Simulation summary

According to DFT (r2SCAN), Al2GaCo in P-3m1, No. 164 has a density of 4.50 g/cm³, an energy above competing phases of 153 meV/atom, a cohesive energy of 3.86 eV/atom and a states at Fermi level of 0.37 per eV per atom.

According to DFT (r2SCAN), InNaO2 in R-3m, No. 166 has a density of 5.70 g/cm³, an energy above competing phases of -171 meV/atom and a cohesive energy of 4.17 eV/atom.

According to r2SCAN+rVV10, xenotime YPO4 (310) in I41/amd, No. 141 has a surface energy of 1.1 J/m².

According to r2SCAN+U, MoRbO2 in R-3m, No. 166 has an energy of formation of -1.8 eV per atom.

At the r2SCAN+rVV10 level, PbRbCl3 in I4mm, No. 107 shows a volume of 37 Å³ per atom.

According to r2SCAN+rVV10, Hg3AsS4Cl in P63mc, No. 186 has a computed band gap of 1.7 eV. Experiment gives it an optical gap of 2.41 eV (taken as an indirect gap, at room temperature, from a Tauc plot of absorption, on a single crystal).

At the DFT (r2SCAN) level, Y4Ge in P-421c, No. 114 shows a volume of 30 Å³ per atom.

At the DFT (r2SCAN) level, Sr2Lu2O5 in P2/c shows a computed least direct gap of 4.27 eV.

At the DFT (r2SCAN) level, Ta4Si in P-1 shows a density of 14.41 g/cm³, an energy above competing phases of 118 meV/atom, a cohesive energy of 7.57 eV/atom and a states at Fermi level of 0.58 per eV per atom.

At the DFT (r2SCAN) level, PtNi in Pmma, No. 51 shows a bulk modulus of 220 GPa.

At the r2SCAN+U level, Co3(AsO4)2 in R-3m shows a net moment of 0.0 μB per atom.

At the DFT (r2SCAN) level, Sn2RhRu3Fe2 in Pn-3m, No. 224 shows a net moment of 1.1 μB per atom.

At the HSE06+D3 level, Co2La2S5 in Cmc21, No. 36 shows a volume of 20 Å³ per atom.

According to DFT (r2SCAN), Cu4IrO4 in Pmmm has a computed band gap of 0.0 eV.

According to DFT (r2SCAN), Sr4ScHO5 in I-4 has a volume of 16 Å³ per atom.

At the r2SCAN+rVV10 level, Sc2O5Se in P-1, No. 2 shows a volume of 13 Å³ per atom.

At the r2SCAN+U level, CrMnBaO6 in P21/m, No. 11 (remark: the magnetic order is undecided) shows a largest atomic moment of 2.63 μB, a magnetisation of 0.26 T and a lead of parallel spins over the best other order of 0.0 meV per magnetic atom.

According to DFT (r2SCAN), Cu5O4F in P2/c, No. 13 has an energy of formation of -0.9 eV per atom.

According to r2SCAN+U, LiFeP2O7 in C2 has a bulk modulus of 128 GPa.

According to r2SCAN+U, CoCuB2O5 in P-1, No. 2 has a density of 4.24 g/cm³ and an energy above competing phases of 86 meV/atom.

According to hybrid DFT (HSE06), Be2CON2 in Pmn21, No. 31 has a computed least direct gap of 3.46 eV.

According to DFT (r2SCAN), Ba5C2F2 in Cm, No. 8 has a density of 3.80 g/cm³, a cohesive energy of 4.41 eV/atom and a states at Fermi level of 0.543 per eV per atom.

At the DFT (r2SCAN) level, WBeO4 in F-43m, No. 216 shows a density of 3.58 g/cm³ and a cohesive energy of 6.34 eV/atom.

According to DFT (r2SCAN), NiCoB (110) in P4/mbm, No. 127 has a surface energy of 2.8 J/m².